La<sub>3</sub>Ac (112) surface [I4/mmm] by DFT-r2SCAN -> vacuum work function 3.14 eV
AgCuIn<sub>2</sub>Te<sub>2</sub>Se<sub>2</sub> [C2], Cl<sub>i</sub> by the study of a defect in DD-RSH-CAM (with r2SCAN+rVV10's lattice and size correction) -> DD-RSH-CAM donor ionization energy 1.09 eV, DD-RSH-CAM acceptor transition level of the defect relative to the valence band maximum 0.98 eV, DD-RSH-CAM depth of the defect's deepest level from the nearer band edge 0.19 eV
TiCoNi2 [Amm2] by DFT-r2SCAN -> degree of elongation of the equilibrium particle shape 1, flatness of the equilibrium crystal habit 1.04, ⟨γ⟩_Wulff 2.595 J/m^2, nanoparticle formation energy (size 5 nm) -0.114 eV atom⁻¹, particle sphericity from the Wulff construction 0.96
chromium titanium aluminum carbide (TiCr<sub>2</sub>AlC<sub>2</sub>) [P6<sub>3</sub>/mmc], (10-12) surface by DFT-r2SCAN -> surface formation energy 2.26 J/m^2
TaReC [P4/nmm] by DFT-r2SCAN -> formation energy -0.50 eV atom⁻¹
Cu<sub>2</sub>CdSnTe<sub>2</sub>Se<sub>2</sub> [C2] by r2SCAN+rVV10 -> total magnetic moment per atom 0.00 μB per atom
LiYNi<sub>2</sub>Ge<sub>2</sub> [P-3m1] by DFT-r2SCAN -> degree of elongation of the equilibrium particle shape 1, flatness of the equilibrium crystal habit 1.08, percentage of total facet area from the dominant form in the equilibrium morphology 32 %, ⟨γ⟩_Wulff 1.327 J/m^2, nanoparticle formation energy (size 5 nm) -0.479 eV atom⁻¹, particle sphericity from the Wulff construction 0.95
La2Ir7 [R-3m], (0001) surface by DFT-r2SCAN -> non-dissociative H<sub>2</sub>O adsorption energy with the r2SCAN functional -0.81 eV
CrB-type YbSi by DFT-r2SCAN -> cell volume per atom 21.8 Å3/atom
CdSiN2 [Pna21] by an optimally tuned hybrid (PBE-based) -> tuned short-range Hartree–Fock exchange fraction 22.9 %, spatial spread of the Wannier orbital on which the hybrid functional is tuned 1.49 Å²
Cu2MgSn3S8 [R-3m], no spin by r2SCAN+rVV10 -> cell volume per atom 20.0 Å3/atom
Ti8CN2 [C2/m], dilute Fe solute by DFT-r2SCAN -> dissolution energy of iron 0.98 eV, enthalpy of solution of Fe at saturation 1.44 eV, volume change per Fe solute atom -6.2 Å^3
Bi<sub>2</sub>GeS<sub>4</sub> [R-3m], Zn<sub>i</sub> by the study of a defect (r2SCAN+rVV10, against HSE06's band edges) -> E<sub>form</sub> (mid-gap Fermi level, growth conditions favoring the defect) 0.03 eV, midgap interstitial formation energy E<sub>form</sub> relative to the elemental phase -1.31 eV
Ti<sub>7</sub>Nb<sub>8</sub>FeC<sub>16</sub> [P-1], nonmagnetic calculation by DFT-r2SCAN -> cell volume per atom 10.6 Å3/atom
wurtzite-derived zinc titanium nitride (010) surface by DFT-r2SCAN -> surface formation energy 1.79 J/m^2
Zr<sub>3</sub>ZnO (001) surface [Cmcm] by the study of adsorption in HSE06+D4 (starting from r2SCAN's structures) -> H* adsorption energy ΔE<sub>ads</sub> (hybrid DFT, HSE06+D4) -1.63 eV
Sc3ZrO [P63/mmc] by DFT-r2SCAN -> total magnetic moment per atom 0.00 μB per atom
Bi<sub>3</sub>Ru<sub>3</sub>O<sub>11</sub> [Pn-3] by DFT-r2SCAN -> cell volume per atom 11.9 Å3/atom [experiment: volume 11.84 Å³/atom (diffraction)]
Zr<sub>5</sub>TiN<sub>6</sub> (11-20) surface [P6<sub>3</sub>/mcm] by the study of adsorption in HSE06 (starting from r2SCAN's structures) -> E<sub>ads</sub>(H) from HSE06 -1.11 eV, E<sub>ads</sub>(S) from HSE06 -2.98 eV, E<sub>ads</sub>(H) − E<sub>ads</sub>(S) (HSE06) 1.87 eV
ScInS<sub>3</sub> [I4<sub>1</sub>/amd] by DFT-r2SCAN -> rigidity modulus 24 GPa, modulus of elasticity 64 GPa
strontium zinc oxide (SrZnO<sub>2</sub>) [Pnma] by DFT-r2SCAN -> crystallographic density D<sub>x</sub> 5.58 g/cm^3, energy above the convex hull of competing phases -13 meV/atom, cohesive energy (E<sub>coh</sub>) 4.54 eV atom⁻¹
Ti<sub>6</sub>Si<sub>2</sub>B (11-21) surface [P-62m] by DFT-PBEsol -> surface formation energy 2.45 J/m^2
Ca3Mn2O7 [Cmc21] by DFT-HSE06 -> theoretical minimum direct energy gap 2.72 eV, crystallographic density D<sub>x</sub> 4.31 g/cm^3, energy above the convex hull of competing phases 11 meV/atom [experiment: band gap 1.29 eV (polycrystal, 295 K, diffuse reflectance)]
α-gallium nitride, Cr<sub>Ga</sub> by the study of a defect (r2SCAN, against HSE06's band edges) -> E<sub>form</sub> (mid-gap Fermi level, growth conditions favoring the defect) 0.88 eV
Sr<sub>3</sub>AlSb<sub>3</sub> [Cmce] by DFT (LDA) -> rigidity modulus 21 GPa, modulus of elasticity 53 GPa
BaLa2Te4 [I-42d] by G₀W₀@r2SCAN (with r2SCAN's spin-orbit coupling added) -> theoretical G0W0+SOC direct band gap 2.00 eV, theoretical E<sub>g</sub>,dir − E<sub>g</sub> (G0W0+SOC) 0.00 eV
Sm<sub>3</sub>RuGa<sub>3</sub> [C2/m] by r2SCAN+rVV10 -> degree of elongation of the equilibrium particle shape 1.05, flatness of the equilibrium crystal habit 1.266, percentage of total facet area from the dominant form in the equilibrium morphology 28 %, ⟨γ⟩_Wulff 1.27 J/m^2, nanoparticle formation energy (size 5 nm) -0.419 eV atom⁻¹, particle sphericity from the Wulff construction 0.92
tin(IV) sulfite (Sn(SO<sub>3</sub>)<sub>2</sub>) [Pa-3], nonmagnetic calculation by DFT-HSE06 -> theoretical band gap E<sub>g</sub> 4.60 eV
Nd<sub>3</sub>Au<sub>3</sub>Bi<sub>4</sub> [I-43d] by HSE06+D3 -> crystallographic density D<sub>x</sub> 12.22 g/cm^3, energy above the convex hull of competing phases -63 meV/atom
HoPdSn [P-62m], neutral V<sub>Sn</sub>, Sn-rich growth conditions by DFT-r2SCAN -> E<sub>form</sub> 2.44 eV
GaMo<sub>4</sub>Te<sub>4</sub>Se<sub>4</sub> [F-43m] by DFT-HSE06 -> theoretical band gap E<sub>g</sub> 0.81 eV
Li<sub>2</sub>ZnSiTe<sub>4</sub> (101) surface [I-42m] by DFT-r2SCAN -> VBM depth below vacuum 4.94 eV